r²SCAN run on Mo6CTe8 (R-3) finished: E_form = -0.25 eV/atom
r²SCAN run on AlTiSbO6 (P42nm) finished: density = 5.25 g cm⁻³, energy above the lowest-energy combination of other phases = 11 meV/atom, cohesive energy Ec = 5.74 eV/atom
r²SCAN run on PtMo2N3(0001) surface (P-6m2) finished: surface energy = 2.66 J m⁻²
HSE06 run on monoclinic lanthanum niobate finished: calculated VBM–CBM gap = 5.37 eV; vs observed: optical gap 4.35 eV (from a fit that allows for excitons, at an unstated temperature, by diffuse reflectance, on a powder)
r2SCAN+rVV10 run on Sc4GeS2(011) surface (Cmcm) finished: surface energy = 1.29 J m⁻²
r2SCAN+rVV10 run on RbAl7O2N6 (Pnma) finished: magnetic moment per atom = 0.00 Bohr magnetons per atom
r²SCAN run on LiCu3ZnSi2S7(104) surface (P1) (remark: may be polar) finished: surface energy = 0.54 J m⁻²
r²SCAN run on ScRh2Ga(210) surface (Fm-3m) finished: electron work function = 3.74 eV